First-principles data

ZrMoN2 in Amm2; PET-OMat-S (machine-learned potential); shear modulus (VRH average): 162.8 GPa; Hill-averaged Young's modulus: 407.5 GPa; Poisson's ratio (Hill): 0.252; isotropic aggregate V_P: 7.830 km/s; transverse wave speed c_T in a polycrystalline solid: 4.510 km/s; Θ_D (elastic): 667.1 K
V2O5 in #2, +2% uniaxial strain along [100], other dimensions held; PET-OMat-S+D3(BJ) (machine-learned potential) (remark: without LO-TO splitting); ω_max(Γ): 986 cm^-1 [experiment: unstrained V2O5 (Pmmn): highest zone-centre phonon 992 cm⁻¹ (Raman spectroscopy)]
Fe2CoGe in P4/mmm, +1% biaxial strain in the (100) plane, other dimensions held; optB88-vdW; calculated E_gap: 0.00 eV
BaHBrCl in Pm, +1% biaxial strain in the (001) plane; r2SCAN+D4; elastic strain energy: 0.767 meV atom⁻¹; avg. in-plane stress (+ = tension): 0.469 GPa